Task: estimate the HSEsol result for Li4RaBaTe4 (Cmmm, No. 65).
Answer: volume 28.1 Å³/atom

Q: What does r²SCAN give for LaNbReO6 (C2/m, No. 12)?
A: The volume is 13.6 Å³/atom.

Task: estimate the r2SCAN+U result for Ni4PdO5 (R-3m, No. 166).
Answer: volume 9.6 Å³/atom

Task: estimate the r²SCAN result for LaCo2Ge2 (I4/mmm).
Answer: volume 17.3 Å³/atom

Task: estimate the PBE result for Cu3SnS4 (Pmn21, No. 31).
Answer: volume 19.8 Å³/atom

Task: estimate the PBE result for ReGa2Ge (P21/c, No. 14) (NSP calculation).
Answer: volume 18.7 Å³/atom

Q: What does PBE give for Fe3Rh (Pm-3n, No. 223)?
A: The volume is 12.8 Å³/atom.

Task: estimate the r2SCAN+U result for Mn2VSbO6 (P21/c, No. 14).
Answer: volume 10.9 Å³/atom

Q: What does r2SCAN+U give for LiCrVF6 (P321, No. 150)?
A: The volume is 11.0 Å³/atom.

Task: estimate the r²SCAN result for Mg2H(BH4)3 (R32, No. 155).
Answer: volume 15.3 Å³/atom

Q: What does PBEsol give for CeThN3 (P21/c, No. 14)?
A: The volume is 15.0 Å³/atom.

As measured, KCoO2 (P4/nmm) has a volume of 14.36 Å³/atom (diffraction).
Q: What does r2SCAN+U give for KCoO2 (I-4)?
A: The volume is 15.1 Å³/atom.